DFT results

We ran rVV10 on graphite (carbon) (P6₃/mmc) (remark: doubtful) and found that its length of lattice vector c is 6.734 Å. As measured, it has a = 2.461, c = 6.697 Å (graphite).
We ran PBE on HfZrGeSiO8 (I-4) (+0.75% uniaxial strain along [100]) and found that its length of lattice vector c is 10.59 Å, its crystallographic density Dx is 6.665 g/cm3, its mean nearest-neighbor separation is 1.801 Å, its shortest Zr–neighbor distance in the first coordination shell is 2.187 Å, its distance from Zr to its farthest first-shell neighbor is 2.255 Å and its mean transverse normal strain is -0.243 %.
When SnSi₅C₆ (P3m1) (+0.75% (101̄0) biaxial strain) is calculated with r²SCAN, the length of lattice vector c is 15.71 Å, the crystallographic density Dx is 4.030 g/cm3, the mean nearest-neighbor separation is 1.907 Å, the shortest Si–neighbor distance in the first coordination shell is 1.849 Å, the distance from Si to its farthest first-shell neighbor is 1.937 Å and the perpendicular strain ε⊥ along the (101̄0) normal is -0.252 %.
We ran LDA on Co₇Ge₂Si₂ (P3m1) (-1% (101̄0) biaxial strain) and found that its length of lattice vector c is 9.534 Å, its crystallographic density Dx is 8.439 g/cm3, its mean nearest-neighbor separation is 2.250 Å, its shortest Si–neighbor distance in the first coordination shell is 2.207 Å, its distance from Si to its farthest first-shell neighbor is 2.580 Å and its perpendicular strain ε⊥ along the (101̄0) normal is 1.091 %.
We ran r²SCAN on NbK₃O₈ (I4̄2m) (+3.6% (100) biaxial strain) and found that its length of lattice vector c is 8.025 Å, its crystallographic density Dx is 2.959 g/cm3, its mean nearest-neighbor separation is 1.845 Å, its shortest Nb–neighbor distance in the first coordination shell is 2.010 Å, its distance from Nb to its farthest first-shell neighbor is 2.063 Å and its perpendicular strain ε⊥ along the (100) normal is -1.691 %. In experiments on unstrained NbK3O8 (I-42m), c = 7.872 Å (powder X-ray diffraction).
We ran PBE on Al₄Ti₈CN₃ (P3̄m1) (+0.75% (101̄0) biaxial strain) and found that its length of lattice vector c is 27.50 Å, its crystallographic density Dx is 4.167 g/cm3, its mean nearest-neighbor separation is 2.280 Å, its shortest N–neighbor distance in the first coordination shell is 2.083 Å, its distance from N to its farthest first-shell neighbor is 2.100 Å and its perpendicular strain ε⊥ along the (101̄0) normal is -0.360 %.
We ran PBEsol on RuSnAs₂ (R3m) (at 0.5 GPa) (remark: doubtful) and found that its length of lattice vector c is 20.11 Å.
We ran PBE on Zn₅MgO₆ (P4̄m2) ([100] axis strained uniaxially by -0.75%) and found that its length of lattice vector c is 13.89 Å, its crystallographic density Dx is 5.032 g/cm3, its mean nearest-neighbor separation is 1.997 Å, its shortest Zn–neighbor distance in the first coordination shell is 2.000 Å, its distance from Zn to its farthest first-shell neighbor is 2.005 Å and its mean transverse normal strain is 0.260 %.
We ran PBEsol on tetragonal PbTiO3 (P4mm) (+1% biaxial strain in the (110) plane) (remark: doubtful) and found that its length of lattice vector c is 4.301 Å. In the lab, unstrained PbTiO3 (tetragonal perovskite, P4mm) shows a = 3.904, c = 4.15 Å (298 K).
When CsLaNF (R3m) (+1.5% uniaxial strain along [11-20]) is calculated with PBE, the length of lattice vector c is 21.45 Å, the crystallographic density Dx is 5.450 g/cm3, the mean nearest-neighbor separation is 2.666 Å, the shortest La–neighbor distance in the first coordination shell is 2.401 Å, the distance from La to its farthest first-shell neighbor is 2.417 Å and the mean transverse normal strain is -0.423 %.
We ran r²SCAN on LiZnSb (P4/nmm) (+1% biaxial strain in the (100) plane) and found that its length of lattice vector c is 6.909 Å, its crystallographic density Dx is 5.063 g/cm3, its mean nearest-neighbor separation is 2.785 Å, its shortest Sb–neighbor distance in the first coordination shell is 2.741 Å and its distance from Sb to its farthest first-shell neighbor is 3.093 Å. Experiment gives unstrained LiZnSb (GaGeLi type, P63mc) a density of 5.222 g/cm³.
We ran r²SCAN on RbAsF₆ (rubidium hexafluoroarsenate) (R3̄) and found that its length of lattice vector c is 7.483 Å, its crystallographic density Dx is 3.788 g/cm3 and its mean nearest-neighbor separation is 1.893 Å. When RbAsF6 (R-3) is measured, c = 7.589 Å (single crystal, single-crystal X-ray diffraction).
When Co3Ni2Si10 (R-3m) (-4.5% biaxial strain in the (11-20) plane) is calculated with LDA, the length of lattice vector c is 43.92 Å, the crystallographic density Dx is 5.430 g/cm3, the mean nearest-neighbor separation is 2.201 Å, the shortest Si–neighbor distance in the first coordination shell is 2.179 Å, the distance from Si to its farthest first-shell neighbor is 2.645 Å and the perpendicular strain ε⊥ along the (112̄0) normal is 3.467 %.
When PdCaF₆ (R3̄) is calculated with PBE, the length of lattice vector c is 14.63 Å, the crystallographic density Dx is 3.425 g/cm3 and the mean nearest-neighbor separation is 1.986 Å. In experiments on it, c = 14.59 Å and the density is 3.8 g/cm³ (LiSbF6 type, direct density measurement).
We ran PBE on PbSnGe₂ (P4̄m2) ([100] axis strained uniaxially by -0.75%) and found that its length of lattice vector c is 6.354 Å, its crystallographic density Dx is 6.192 g/cm3, its mean nearest-neighbor separation is 2.722 Å, its shortest Sn–neighbor distance in the first coordination shell is 2.705 Å, its distance from Sn to its farthest first-shell neighbor is 2.710 Å and its mean transverse normal strain is 0.205 %.
When matlockite-type CaFCl (+3.6% (100) biaxial strain) is calculated with PBE, the length of lattice vector c is 7.209 Å, the crystallographic density Dx is 2.820 g/cm3, the mean nearest-neighbor separation is 2.555 Å, the shortest F–neighbor distance in the first coordination shell is 2.328 Å, the distance from F to its farthest first-shell neighbor is 2.442 Å and the perpendicular strain ε⊥ along the (100) normal is -2.230 %. Experiment gives unstrained CaFCl (PbFCl type, P4/nmm) a = 3.894, c = 6.818 Å (single crystal, X-ray diffraction).
We ran r²SCAN on SnCsClIBr (P4/mmm) ([100] axis strained uniaxially by -2.4%) and found that its length of lattice vector c is 22.22 Å, its crystallographic density Dx is 4.062 g/cm3, its mean nearest-neighbor separation is 3.109 Å, its shortest Sn–neighbor distance in the first coordination shell is 2.731 Å, its distance from Sn to its farthest first-shell neighbor is 3.056 Å and its mean transverse normal strain is 0.323 %.
We ran LDA on ordered MgSn₀.₅Si₀.₅N₂ (I4̄) ([100] axis strained uniaxially by -0.75%) and found that its length of lattice vector c is 8.799 Å, its crystallographic density Dx is 4.381 g/cm3, its mean nearest-neighbor separation is 1.871 Å, its shortest Mg–neighbor distance in the first coordination shell is 2.053 Å, its distance from Mg to its farthest first-shell neighbor is 2.092 Å and its mean transverse normal strain is 0.284 %.
When ordered NiSi₀.₂₅Ge₀.₇₅ (Pmn2₁) ([001] axis strained uniaxially by +3%) is calculated with LDA, the length of lattice vector c is 5.806 Å, the crystallographic density Dx is 7.944 g/cm3, the mean nearest-neighbor separation is 2.293 Å, the shortest Ni–neighbor distance in the first coordination shell is 2.246 Å and the mean transverse normal strain is -0.962 %.
When MoReO₆ (P42₁2) (-2% (100) biaxial strain) is calculated with PBEsol, the length of lattice vector c is 7.451 Å, the crystallographic density Dx is 6.036 g/cm3, the mean nearest-neighbor separation is 1.869 Å, the shortest Re–neighbor distance in the first coordination shell is 1.843 Å, the distance from Re to its farthest first-shell neighbor is 1.881 Å and the perpendicular strain ε⊥ along the (100) normal is 0.569 %.
We ran PBE on ordered Hf₀.₅Zr₀.₅C (R3̄m) ([11̄00] axis strained uniaxially by -2.4%) and found that its length of lattice vector c is 16.30 Å, its crystallographic density Dx is 9.658 g/cm3, its mean nearest-neighbor separation is 2.305 Å, its shortest Zr–neighbor distance in the first coordination shell is 2.322 Å, its distance from Zr to its farthest first-shell neighbor is 2.350 Å and its mean transverse normal strain is 0.525 %.
When AlPS₄ (aluminum thiophosphate) (P4̄2c) (+2.4% (001) biaxial strain) is calculated with PBE+D3(BJ) (remark: doubtful), the length of lattice vector c is 8.380 Å.
We ran PBE on ordered Cd₀.₅Hg₀.₅S (R3m) ([112̄0] axis strained uniaxially by +0.5%) and found that its length of lattice vector c is 20.58 Å, its crystallographic density Dx is 5.912 g/cm3, its mean nearest-neighbor separation is 2.576 Å, its shortest Cd–neighbor distance in the first coordination shell is 2.571 Å, its distance from Cd to its farthest first-shell neighbor is 2.573 Å and its mean transverse normal strain is -0.176 %.
We ran PBE on Co₃RuGeSi₃ (R3) ([112̄0] axis strained uniaxially by -0.8%) and found that its length of lattice vector c is 8.042 Å, its crystallographic density Dx is 7.586 g/cm3, its mean nearest-neighbor separation is 2.346 Å, its shortest Ru–neighbor distance in the first coordination shell is 2.408 Å, its distance from Ru to its farthest first-shell neighbor is 2.860 Å and its mean transverse normal strain is 0.235 %.
We ran PBE on Mg₂BaP₂ (P3̄m1) (+1.2% (101̄0) biaxial strain) and found that its length of lattice vector c is 7.711 Å, its crystallographic density Dx is 3.186 g/cm3, its mean nearest-neighbor separation is 2.774 Å, its shortest P–neighbor distance in the first coordination shell is 2.641 Å, its distance from P to its farthest first-shell neighbor is 2.660 Å and its perpendicular strain ε⊥ along the (101̄0) normal is -0.681 %. In experiments on unstrained Mg2BaP2 (P-3m1), c = 7.58 Å (powder, Guinier X-ray diffraction).
When NbTa₂N₃ (P6̄) (-2.25% (101̄0) biaxial strain) is calculated with PBE, the length of lattice vector c is 2.856 Å, the crystallographic density Dx is 12.24 g/cm3, the mean nearest-neighbor separation is 2.072 Å, the shortest N–neighbor distance in the first coordination shell is 2.026 Å, the distance from N to its farthest first-shell neighbor is 2.171 Å and the perpendicular strain ε⊥ along the (101̄0) normal is 1.689 %.
We ran PBEsol on NiAs-type chromium antimonide (+2.4% (101̄0) biaxial strain) and found that its length of lattice vector c is 5.867 Å, its crystallographic density Dx is 7.273 g/cm3, its mean nearest-neighbor separation is 2.702 Å, its shortest Cr–neighbor distance in the first coordination shell is 2.702 Å, its distance from Cr to its farthest first-shell neighbor is 2.933 Å and its perpendicular strain ε⊥ along the (101̄0) normal is -2.061 %. As measured, unstrained CrSb (NiAs type, P63/mmc) has a = 4.11, c = 5.46 Å. As measured, unstrained CrSb (P63/mmc) has a density of 7.11 g/cm³.
We ran PBEsol on ordered Mg₀.₅Hg₀.₅ (R3̄m) (remark: doubtful) and found that its length of lattice vector c is 13.49 Å.
When AlTi₂La₃O₉ (P4/mmm) (+2% (100) biaxial strain) is calculated with r²SCAN, the length of lattice vector c is 11.90 Å, the crystallographic density Dx is 6.264 g/cm3, the mean nearest-neighbor separation is 2.091 Å, the shortest O–neighbor distance in the first coordination shell is 1.882 Å, the distance from O to its farthest first-shell neighbor is 2.071 Å and the perpendicular strain ε⊥ along the (100) normal is -1.278 %.
When CdPbS₂ (Pmn2₁) is calculated with PBE (remark: doubtful), the length of lattice vector c is 4.728 Å.
When wurtzite ZnSe (P63mc) (+2.4% biaxial strain in the (10-10) plane) is calculated with PBE, the length of lattice vector c is 6.811 Å, the crystallographic density Dx is 4.925 g/cm3, the mean nearest-neighbor separation is 2.489 Å, the shortest Se–neighbor distance in the first coordination shell is 2.489 Å, the distance from Se to its farthest first-shell neighbor is 2.531 Å and the perpendicular strain ε⊥ along the (101̄0) normal is -1.758 %. When unstrained ZnSe (wurtzite, P63mc) is measured, a = 4.003, c = 6.54 Å and the density is 5.26 g/cm³ (300 K).
When Al₅Rh₂ (P6₃/mmc) (+1% (101̄0) biaxial strain) is calculated with PBEsol, the length of lattice vector c is 7.907 Å, the crystallographic density Dx is 5.309 g/cm3, the mean nearest-neighbor separation is 2.466 Å, the shortest Al–neighbor distance in the first coordination shell is 2.439 Å, the distance from Al to its farthest first-shell neighbor is 3.105 Å and the perpendicular strain ε⊥ along the (101̄0) normal is -0.700 %. In experiments on unstrained Al5Rh2 (D8_11, P63/mmc), a = 7.893, c = 7.854 Å.